Relaxed structures from a DFT study of Cd on Ge's site in GeO2 (P3121)

They can include metastable forms and reference structures, such as a clean host or a free molecule. Learned potentials proposed many of the starting structures, and made any amorphous part.

A periodic cell (CdGe23O48, net moment 2 μB), relaxed in HSE06:
72
Lattice="-4.9875 -8.6387 0 -9.9751 0 0 0 0 -11.3487" pbc="T T T"
Ge -11.079 -2.116 -11.277
O -4.378 -4.441 -10.998
O -6.674 -0.304 -11.038
O -9.239 -4.799 -10.769
O -1.628 -0.541 -10.791
O -4.29 -6.959 -10.075
O -8.648 -7.387 -10.036
O -6.277 -2.817 -9.975
O -11.306 -3.223 -9.942
Ge -7.599 -8.637 -9.468
Ge -5.275 -4.193 -9.516
Ge -10.287 -4.532 -9.404
Cd -12.989 -8.288 -9.248
O -11.219 -5.891 -8.884
O -6.364 -5.401 -8.902
O -3.662 -1.268 -8.937
O -9.08 -1.571 -8.833
O -4.239 -3.855 -8.156
O -6.586 -8.135 -8.146
O -9.292 -4.156 -7.996
O -11.518 -8.474 -7.816
Ge -6.044 -6.561 -7.637
Ge -3.625 -2.342 -7.58
Ge -10.98 -6.905 -7.44
Ge -8.684 -2.649 -7.43
O -4.39 -6.827 -7.136
O -9.297 -6.943 -7.009
O -7.008 -2.681 -7.046
O -2.007 -2.623 -7.008
O -6.855 -5.996 -6.189
O -9.49 -1.804 -6.153
O -4.508 -1.683 -6.232
O -11.851 -6.098 -6.132
Ge -13.522 -6.272 -5.702
Ge -8.488 -6.238 -5.654
Ge -6.149 -1.903 -5.725
Ge -1.17 -1.992 -5.625
O -4.153 -4.725 -5.189
O -1.712 -0.419 -5.154
O -9.185 -4.723 -5.141
O -6.757 -0.42 -5.07
O -13.789 -7.366 -4.364
O -6.231 -3.002 -4.374
O -8.668 -7.289 -4.273
O -11.247 -3.059 -4.259
Ge -5.203 -4.298 -3.866
Ge -7.68 -8.622 -3.78
Ge -10.206 -4.367 -3.77
Ge -12.782 -8.636 -3.739
O -6.293 -5.561 -3.372
O -3.675 -1.322 -3.295
O -11.256 -5.642 -3.244
O -8.824 -1.295 -3.198
O -4.232 -3.891 -2.474
O -6.697 -8.191 -2.416
O -9.202 -3.954 -2.405
O -11.846 -8.192 -2.33
Ge -6.13 -6.606 -1.991
Ge -8.62 -2.411 -1.874
Ge -3.552 -2.395 -1.93
Ge -11.202 -6.652 -1.821
O -4.463 -6.697 -1.553
O -1.934 -2.673 -1.361
O -6.938 -2.572 -1.446
O -9.557 -6.935 -1.341
O -7.009 -5.977 -0.623
O -4.411 -1.675 -0.593
O -12.055 -5.957 -0.471
O -9.415 -1.898 -0.411
Ge -3.792 -6.053 -0.069
Ge -6.046 -1.936 -0.103
Ge -8.607 -6.294 -0.034

A periodic cell (CdGe23O48, charge -1, net moment 1 μB), relaxed in HSE06 with forces of up to 0.11 eV/Å left:
72
Lattice="-4.9875 -8.6387 0 -9.9751 0 0 0 0 -11.3487" pbc="T T T"
Ge -3.753 -6.084 -11.331
Ge -11.041 -2.093 -11.28
O -6.559 -0.152 -11.061
O -4.346 -4.464 -10.984
O -9.218 -4.789 -10.771
O -1.622 -0.523 -10.784
O -8.629 -7.367 -9.988
O -11.34 -3.247 -10.006
O -6.234 -2.756 -10.004
O -4.17 -6.955 -9.943
Cd -8.164 -0.126 -9.695
Ge -5.28 -4.131 -9.548
Ge -2.601 -0.002 -9.452
Ge -10.239 -4.452 -9.4
O -11.232 -5.819 -8.928
O -6.362 -5.369 -8.944
O -9.225 -1.698 -8.903
O -3.647 -1.255 -8.879
O -4.257 -3.846 -8.151
O -6.617 -8.103 -8.122
O -11.678 -8.349 -7.886
O -9.338 -4.192 -7.924
Ge -6.056 -6.523 -7.677
Ge -11.04 -6.725 -7.465
Ge -8.749 -2.57 -7.541
Ge -3.624 -2.356 -7.542
O -4.43 -6.775 -7.111
O -7.052 -2.67 -7.09
O -9.403 -6.985 -6.975
O -2.026 -2.675 -6.944
O -6.909 -5.984 -6.232
O -4.557 -1.699 -6.226
O -11.917 -6.083 -6.111
O -9.445 -1.937 -6.055
Ge -8.519 -6.261 -5.657
Ge -3.626 -6.232 -5.678
Ge -6.205 -1.977 -5.744
Ge -11.1 -2.052 -5.587
O -4.195 -4.682 -5.155
O -6.842 -0.44 -5.216
O -9.219 -4.779 -5.093
O -1.687 -0.472 -5.138
O -13.806 -7.348 -4.354
O -8.642 -7.335 -4.292
O -6.272 -3.002 -4.336
O -11.259 -3.101 -4.209
Ge -5.22 -4.273 -3.8
Ge -7.785 0 -3.808
Ge -2.669 -0.02 -3.777
Ge -10.19 -4.379 -3.699
O -6.261 -5.581 -3.326
O -3.674 -1.336 -3.277
O -11.227 -5.65 -3.168
O -8.797 -1.284 -3.212
O -11.749 -8.222 -2.472
O -6.676 -8.207 -2.414
O -9.128 -3.926 -2.392
O -4.21 -3.888 -2.444
Ge -6.104 -6.636 -1.945
Ge -8.535 -2.376 -1.868
Ge -3.534 -2.388 -1.888
Ge -11.193 -6.728 -1.78
O -4.456 -6.759 -1.459
O -1.893 -2.635 -1.377
O -6.871 -2.526 -1.416
O -9.528 -6.955 -1.324
O -7.002 -6.007 -0.594
O -12.045 -5.958 -0.482
O -4.347 -1.669 -0.547
O -9.397 -1.829 -0.449
Ge -6.031 -1.721 -0.075
Ge -8.606 -6.303 -0.006

A periodic cell (CdGe23O48, charge +3, net moment 1 μB), relaxed in DD-RSH-CAM with forces of up to 0.41 eV/Å left:
72
Lattice="-4.9875 -8.6387 0 -9.9751 0 0 0 0 -11.3487" pbc="T T T"
Ge -11.089 -2.063 -11.263
O -7.001 -0.483 -11.064
O -9.24 -4.773 -10.778
O -4.067 -4.598 -10.818
O -1.679 -0.525 -10.746
O -8.641 -7.357 -10.067
O -6.33 -3.068 -10.137
Cd -10.705 -8.106 -9.928
O -11.191 -3.108 -9.887
Ge -5.242 -4.248 -9.592
Ge -7.588 -8.611 -9.431
Ge -10.201 -4.41 -9.411
O -8.951 -1.27 -9.214
O -6.105 -5.644 -9.079
O -11.084 -5.854 -8.942
O -3.833 -1.059 -8.898
O -8.826 -0.296 -8.584
O -4.367 -3.741 -8.203
O -6.682 -8.107 -8.08
O -9.221 -4.164 -8.017
O -11.551 -8.247 -7.813
Ge -6.032 -6.576 -7.644
Ge -3.781 -2.251 -7.63
Ge -11.113 -6.578 -7.358
O -2.171 -2.492 -7.097
O -4.445 -6.716 -7.03
O -9.518 -6.932 -6.866
Ge -8.715 -3.322 -6.645
O -7.074 -2.94 -6.626
O -6.972 -5.933 -6.336
O -4.657 -1.619 -6.297
O -12.023 -5.811 -6.169
O -9.63 -1.986 -6.15
Ge -8.482 -6.314 -5.666
Ge -1.321 -1.986 -5.71
Ge -3.652 -6.16 -5.62
Ge -6.145 -1.953 -5.542
O -9.099 -4.617 -5.325
O -6.883 -0.471 -5.145
O -1.787 -0.452 -5.133
O -4.209 -4.658 -5.007
O -11.395 -3.155 -4.437
O -13.732 -7.272 -4.324
O -8.56 -7.238 -4.24
O -6.016 -2.835 -4.062
Ge -10.239 -4.28 -3.911
Ge -12.791 -8.607 -3.784
Ge -2.691 -0.007 -3.752
Ge -5.224 -4.285 -3.695
O -10.924 -5.793 -3.573
O -6.3 -5.536 -3.285
O -3.675 -1.315 -3.216
O -8.822 -1.227 -3.227
O -9.285 -3.857 -2.585
O -11.739 -8.148 -2.508
O -6.698 -8.204 -2.416
O -4.169 -3.965 -2.223
Ge -11.059 -6.652 -2.08
Ge -6.172 -6.649 -1.97
Ge -8.676 -2.371 -1.952
Ge -3.65 -2.248 -1.785
O -4.527 -6.645 -1.489
O -7.075 -2.733 -1.478
O -9.606 -6.958 -1.22
O -2.106 -2.653 -1.2
O -11.994 -5.649 -1.018
Ge -3.671 -5.281 -0.952
O -7.014 -5.999 -0.627
O -9.529 -1.899 -0.55
O -4.661 -1.713 -0.552
Ge -8.587 -6.214 -0.051
Ge -6.343 -1.967 -0.122

A periodic cell (CdGe23O48, charge +1, net moment 1 μB), relaxed in DD-RSH-CAM with forces of up to 0.17 eV/Å left:
72
Lattice="-4.9875 -8.6387 0 -9.9751 0 0 0 0 -11.3487" pbc="T T T"
O -4.66 -4.378 -11.27
O -9.151 -4.777 -10.761
O -1.516 -0.469 -10.768
O -11.197 -3.119 -10.08
O -8.622 -7.411 -10.047
O -4.184 -6.234 -9.898
O -6.059 -3.062 -9.876
O -11.369 -8.362 -9.455
Ge -2.622 -0.034 -9.515
Ge -5.127 -4.538 -9.427
Ge -10.137 -4.306 -9.433
Cd -14.132 -8.175 -9.023
O -8.936 -1.52 -8.95
O -3.573 -1.327 -8.958
O -11.159 -5.609 -8.948
O -6.416 -5.416 -8.695
O -4 -3.986 -8.257
O -11.788 -8.121 -8.239
O -6.567 -8.112 -8.236
O -9.245 -4.008 -8.005
Ge -11.039 -6.61 -7.588
Ge -8.642 -2.441 -7.573
Ge -3.55 -2.443 -7.647
Ge -6.263 -6.591 -7.47
O -9.467 -6.929 -7.012
O -4.596 -6.894 -7.045
O -7.024 -2.62 -7.014
O -1.966 -2.639 -7.022
O -4.501 -1.821 -6.359
O -12.012 -6.199 -6.252
O -9.46 -1.799 -6.174
O -7.056 -6.116 -6.055
Ge -13.611 -6.39 -5.678
Ge -11.086 -1.972 -5.689
Ge -6.087 -2.003 -5.729
Ge -8.704 -6.281 -5.604
O -4.208 -4.871 -5.158
O -1.753 -0.432 -5.248
O -9.348 -4.782 -5.127
O -6.623 -0.481 -5.122
O -13.717 -7.525 -4.402
O -6.112 -3.046 -4.362
O -8.776 -7.377 -4.294
O -11.222 -2.966 -4.283
Ge -2.708 -0.004 -3.888
Ge -10.261 -4.283 -3.757
Ge -5.145 -4.338 -3.823
Ge -7.64 -0.079 -3.792
O -3.652 -1.33 -3.371
O -6.194 -5.57 -3.26
O -11.284 -5.56 -3.241
O -8.51 -1.435 -3.216
O -6.736 -8.203 -2.53
O -4.111 -3.883 -2.51
O -11.803 -8.126 -2.404
O -9.24 -3.94 -2.422
Ge -6.185 -6.692 -1.969
Ge -3.478 -2.348 -2.019
Ge -11.207 -6.61 -1.887
Ge -8.496 -2.497 -1.871
O -4.581 -6.89 -1.369
O -1.904 -2.533 -1.385
O -9.639 -6.883 -1.27
O -6.915 -2.938 -1.345
O -4.495 -1.78 -0.727
O -7.062 -6.09 -0.625
O -12.13 -5.911 -0.587
O -9.355 -1.804 -0.559
Ge -3.809 -5.915 -0.209
Ge -5.692 -2.866 -0.175
Ge -8.648 -6.295 -0.004
Ge -10.967 -2.005 -0.016

A periodic cell (CdGe23O48, charge +2), relaxed in r2SCAN with forces of up to 0.72 eV/Å left:
72
Lattice="-4.9875 -8.6387 0 -9.9751 0 0 0 0 -11.3487" pbc="T T T"
Ge -1.151 -1.969 -11.334
O -7.108 -0.412 -11.283
O -9.319 -4.675 -10.855
O -1.818 -0.392 -10.905
O -4.121 -4.635 -10.742
Cd -11.263 -7.503 -10.305
O -8.863 -7.32 -10.007
O -11.3 -2.968 -9.876
O -6.35 -2.933 -9.92
Ge -7.761 -8.631 -9.477
Ge -5.293 -4.245 -9.46
Ge -10.23 -4.268 -9.394
O -6.329 -5.611 -9.038
O -11.176 -5.728 -8.909
O -3.856 -1.26 -8.94
O -8.244 -1.179 -8.788
O -13.034 -8.543 -8.195
O -11.544 -8.344 -8.107
O -6.729 -8.215 -8.113
O -9.153 -3.894 -8.069
O -4.268 -3.917 -8.062
Ge -6.153 -6.63 -7.607
Ge -3.609 -2.363 -7.578
Ge -11.096 -6.714 -7.384
Ge -8.451 -2.404 -7.441
O -4.461 -6.729 -7.152
O -1.918 -2.612 -7.143
O -9.417 -6.975 -6.996
O -6.879 -2.876 -6.827
O -9.404 -1.645 -6.169
O -11.993 -5.973 -6.101
O -6.918 -6.017 -6.137
O -4.374 -1.691 -6.127
Ge -1.115 -1.91 -5.739
Ge -8.572 -6.254 -5.604
Ge -3.709 -6.245 -5.648
Ge -6.014 -1.975 -5.579
O -6.792 -0.422 -5.282
O -1.793 -0.355 -5.25
O -9.233 -4.673 -5.215
O -4.233 -4.68 -5.03
O -13.89 -7.409 -4.342
O -11.304 -2.936 -4.317
O -8.794 -7.324 -4.209
O -6.143 -2.881 -4.049
Ge -7.809 -0.077 -3.873
Ge -10.272 -4.27 -3.844
Ge -2.805 -0.093 -3.841
Ge -5.321 -4.377 -3.697
O -11.339 -5.619 -3.438
O -6.436 -5.656 -3.293
O -3.815 -1.453 -3.323
O -8.788 -1.415 -3.299
O -11.684 -8.281 -2.576
O -6.808 -8.39 -2.397
O -9.324 -4.013 -2.385
O -4.218 -4.085 -2.196
Ge -11.109 -6.714 -2.093
Ge -6.24 -6.804 -1.953
Ge -8.62 -2.469 -1.884
Ge -3.666 -2.326 -1.812
O -4.527 -6.839 -1.5
O -6.992 -2.881 -1.359
O -9.567 -6.999 -1.295
O -2.047 -2.752 -1.303
Ge -3.745 -5.403 -0.887
O -12.041 -5.939 -0.735
O -6.963 -6.052 -0.53
O -9.475 -1.785 -0.499
O -4.561 -1.713 -0.462
Ge -8.622 -6.19 -0.029
Ge -6.294 -1.917 -0.03

A periodic cell (CdGe23O48), relaxed in r2SCAN:
72
Lattice="-4.9875 -8.6387 0 -9.9751 0 0 0 0 -11.3487" pbc="T T T"
Ge -1.211 -2.081 -11.319
O -4.354 -4.407 -11.03
Ge -6.005 -1.654 -10.978
O -9.064 -4.601 -10.795
O -1.587 -0.453 -10.717
O -6.538 -0.029 -10.211
O -8.725 -7.322 -10.007
O -11.42 -3.228 -10.003
O -3.93 -6.742 -9.844
O -6.171 -2.832 -9.711
Cd -9.127 -0.104 -9.633
Ge -5.198 -4.293 -9.478
Ge -10.161 -4.339 -9.421
Ge -2.739 -0.006 -9.447
O -11.121 -5.825 -9.24
O -9.019 -2.051 -9.076
O -6.391 -5.489 -8.951
O -3.741 -1.354 -8.947
O -6.495 -0.004 -8.7
O -6.636 -8.216 -8.131
O -4.122 -4.032 -8.089
Ge -11.023 -6.985 -7.951
O -9.37 -4.285 -7.829
Ge -6.188 -6.593 -7.587
Ge -3.579 -2.446 -7.555
Ge -8.671 -2.672 -7.492
O -9.439 -7.179 -7.155
O -4.552 -6.973 -7.072
O -6.979 -2.804 -7.014
O -1.915 -2.629 -7.017
O -11.902 -6.401 -6.51
O -7.073 -5.986 -6.202
O -4.474 -1.777 -6.195
O -9.398 -1.725 -6.166
Ge -13.513 -6.322 -5.797
Ge -8.755 -6.299 -5.761
Ge -6.134 -2.048 -5.674
Ge -1.094 -1.886 -5.636
O -9.285 -4.704 -5.211
O -4.048 -4.722 -5.207
O -6.71 -0.454 -5.201
O -1.796 -0.335 -5.191
O -13.651 -7.299 -4.331
O -8.858 -7.307 -4.305
O -6.248 -3.094 -4.26
O -11.161 -2.864 -4.17
Ge -12.632 -8.619 -3.778
Ge -7.802 -8.617 -3.785
Ge -5.135 -4.392 -3.835
Ge -10.122 -4.216 -3.736
O -6.147 -5.764 -3.401
O -11.222 -5.521 -3.312
O -3.862 -1.303 -3.276
O -8.695 -1.268 -3.2
O -6.795 -8.27 -2.369
O -11.659 -8.168 -2.375
O -9.043 -3.87 -2.359
O -4.32 -3.903 -2.346
Ge -6.058 -6.732 -1.929
Ge -11.096 -6.569 -1.902
Ge -8.524 -2.279 -1.764
Ge -3.747 -2.316 -1.831
O -4.396 -6.931 -1.379
O -9.433 -6.826 -1.387
O -2.06 -2.617 -1.4
O -6.905 -2.186 -1.075
O -6.882 -5.989 -0.55
O -11.952 -5.812 -0.571
O -9.53 -1.677 -0.447
O -4.415 -1.472 -0.406
Ge -8.544 -6.184 -0.009
Ge -3.647 -6.008 -0.039

A periodic cell (CdGe23O48, net moment 2 μB), relaxed in DD-RSH-CAM:
72
Lattice="-4.9875 -8.6387 0 -9.9751 0 0 0 0 -11.3487" pbc="T T T"
Ge -11.079 -2.139 -11.271
O -4.364 -4.479 -10.978
O -6.677 -0.358 -11.019
O -9.236 -4.86 -10.735
O -1.618 -0.6 -10.744
O -8.599 -7.424 -10.087
O -4.253 -6.982 -10.111
O -11.243 -3.247 -9.959
O -6.238 -2.855 -10.007
Ge -7.573 -8.636 -9.466
Ge -5.244 -4.194 -9.521
Ge -10.261 -4.543 -9.393
Cd -12.98 -8.273 -9.225
O -6.296 -5.391 -8.887
O -3.619 -1.232 -8.892
O -11.183 -5.872 -8.85
O -9.039 -1.57 -8.818
O -6.586 -8.082 -8.175
O -4.23 -3.8 -8.191
O -9.288 -4.126 -8.011
O -11.544 -8.418 -7.783
Ge -6.047 -6.544 -7.634
Ge -3.636 -2.319 -7.575
Ge -10.995 -6.876 -7.419
Ge -8.697 -2.648 -7.421
O -4.421 -6.792 -7.112
O -9.338 -6.905 -6.974
O -7.05 -2.655 -7.02
O -2.057 -2.606 -6.967
O -4.555 -1.698 -6.266
O -6.892 -6.01 -6.223
O -9.535 -1.857 -6.168
O -11.892 -6.094 -6.147
Ge -13.535 -6.276 -5.702
Ge -8.49 -6.248 -5.651
Ge -6.164 -1.912 -5.73
Ge -1.183 -2.019 -5.617
O -4.162 -4.764 -5.156
O -9.181 -4.766 -5.108
O -1.704 -0.473 -5.119
O -6.774 -0.47 -5.05
O -13.76 -7.386 -4.4
O -6.192 -3.017 -4.41
O -8.612 -7.314 -4.306
O -11.219 -3.09 -4.281
Ge -5.193 -4.289 -3.867
Ge -12.776 -8.632 -3.752
Ge -7.649 -8.624 -3.779
Ge -10.191 -4.37 -3.772
O -6.268 -5.526 -3.354
O -11.213 -5.621 -3.215
O -8.795 -1.265 -3.174
O -3.622 -1.294 -3.247
O -6.681 -8.139 -2.452
O -4.239 -3.84 -2.504
O -11.85 -8.145 -2.385
O -9.203 -3.906 -2.442
Ge -6.143 -6.576 -2.002
Ge -8.636 -2.393 -1.887
Ge -3.557 -2.385 -1.923
Ge -11.212 -6.647 -1.834
O -4.506 -6.649 -1.542
O -6.987 -2.547 -1.421
O -9.602 -6.922 -1.31
O -1.978 -2.663 -1.315
O -7.059 -5.992 -0.668
O -4.453 -1.711 -0.616
O -12.089 -5.986 -0.511
O -9.456 -1.92 -0.453
Ge -3.795 -6.062 -0.082
Ge -6.057 -1.972 -0.111
Ge -8.618 -6.316 -0.041
